Calculated properties

According to HSE06@PBE, CdS2Zn (R3m) has a calculated band-gap energy of 2.38 eV.

According to TPSS, C7Mo6W (P-6m2) (+1.6% biaxial strain in the (11-20) plane) has a calculated band-gap energy of 0.00 eV.

At the HSE06@PBE level, MgSe2Zn (R3m) (+1.5% uniaxial strain along [0001]) shows a calculated band-gap energy of 2.59 eV.

According to PBEsol, Fe4Ni3 (Immm) has a calculated band-gap energy of 0.00 eV.

At the GW (G0W0@PBE) level, tetragonal lead titanate (P4mm) (+1.5% biaxial strain in the (001) plane) shows a calculated band-gap energy of 3.15 eV.

At the r²SCAN+rVV10 level, ZrTaC2 (R-3m) (+1.2% shear strain between [0001] and [1-100]) shows a calculated band-gap energy of 0.00 eV.

According to optB88-vdW, MoO6W (Imma) (+5.4% shear strain between [010] and [001]) (remark: doubtful: the gap is so narrow that the bands may be crossed or inverted) has a calculated band-gap energy of 0.07 eV.

At the BLYP level, AgAl2Cu (P-6m2) (+3% biaxial strain in the (10-10) plane, other dimensions held) shows a calculated band-gap energy of 0.00 eV.

According to PBEsol, ilmenite-type MnO3Ti (remark: not the ground state) has a calculated band-gap energy of 0.76 eV.

According to LDA, an atomically thin sheet of Nb4SSe4Te3 (+1.6% uniaxial strain along a shortest lattice vector) has a calculated band-gap energy of 0.00 eV.

According to PBE, zinc phosphide (Ia-3) (+2% biaxial strain in the (001) plane) (remark: doubtful: the gap is so narrow that the bands may be crossed or inverted) has a calculated band-gap energy of 0.10 eV. In experiments on unstrained Zn3P2 (P42/nmc), the band gap is 1.5 eV (300 K, direct).

According to PBEsol, O6Sb2W (Aea2) (-2% biaxial strain in the (010) plane) has a calculated band-gap energy of 0.87 eV. In experiments on O6Sb2W (P-1), the band gap is 2.38 eV (nanostructure, UV-vis absorption edge of a suspension).

According to HSE06@PBE, F6RbSnTl (P3m1) (on the lattice of CsTlSnF6) has a calculated band-gap energy of 6.18 eV.

According to GLLB-SC, hydrogen bromide phase III (Cmc2_1) has a calculated band-gap energy of 7.75 eV.

According to PBEsol, 2H-copper aluminum oxide (P6_3/mmc) (at 15 GPa) has a calculated band-gap energy of 2.22 eV.

According to PBE0@PBE, Bi2ClLaO4 (P4/mmm) (+2.25% shear strain between [110] and [001]) has a calculated band-gap energy of 2.93 eV. As measured, unstrained Bi2ClLaO4 (P21/c) has a band gap of 2.79 eV (powder, optical absorption edge).

At the LDA level, AlIn4P2Sb3 (Imm2) (+1% biaxial strain in the (001) plane) shows a calculated band-gap energy of 0.00 eV.

At the HSE06@PBE level, Mg2SiO4 (Fd-3m) (+2% uniaxial strain along [001], other dimensions held) shows a calculated band-gap energy of 6.70 eV. Experiment gives unstrained Mg2SiO4 (forsterite, Pnma) a band gap of 8.8 eV (298 K, approximate value).

At the PBEsol0 level, Cd5PbS5Se (P3m1) (at 0.5 GPa) shows a calculated band-gap energy of 2.26 eV.

At the PBEsol level, IrPb (Pm-3m) shows a calculated band-gap energy of 0.00 eV.

At the HSE06 level, Sc2Ge2Te5 (P-3m1) shows a calculated band-gap energy of 1.11 eV.

At the PW91 level, GeSi4 (C2/m) (+3% uniaxial strain along [010]) shows a calculated band-gap energy of 0.33 eV. In the lab, Si0.8Ge0.2 (alloy, amorphous) shows an optical gap of 1.62 eV (film, hydrogenated (a-Si1-xGex:H), glow discharge).

According to PW91, cupric oxide (P4_2/mmc) (+1.5% shear strain between [110] and [001]) has a calculated band-gap energy of 0.00 eV.

At the PW91 level, AlBiO6Sc2 (R3) shows a calculated band-gap energy of 2.61 eV.

At the LDA level, HgS2Zn (P6_3mc) (+6.75% shear strain between [1-100] and [0001]) shows a calculated band-gap energy of 0.16 eV.

At the HSE03 level, BiLi3S3 (R3c) (at 10 GPa) shows a calculated band-gap energy of 2.47 eV.

At the PBEsol level, MgO2Zn (P3m1) shows a calculated band-gap energy of 1.54 eV. In the lab, Mg0.5Zn0.5O (alloy) shows a band gap of 4.5 eV (film).

According to PBEsol, TiSn3S8 (R-3m) (+1% uniaxial strain along [11-20]) has a calculated band-gap energy of 0.42 eV.

According to HSE06@PBE, Cl4Cs3Rb (Cmmm) has a calculated band-gap energy of 6.24 eV.

At the PBEsol level, SrTiO3 (Imma) (-1% uniaxial strain along [100]) shows a calculated band-gap energy of 1.95 eV. When unstrained SrTiO3 (perovskite, Pm-3m) is measured, the band gap is 3.25 eV (ellipsometry).

At the HSE06@PBE level, PtS4Sn (P3m1) (-2.4% uniaxial strain along [11-20], other dimensions held) shows a calculated band-gap energy of 1.38 eV.

At the PBEsol+D3(BJ) level, BBi2Ga (P3m1) (+1.6% biaxial strain in the (0001) plane) shows a calculated band-gap energy of 0.00 eV.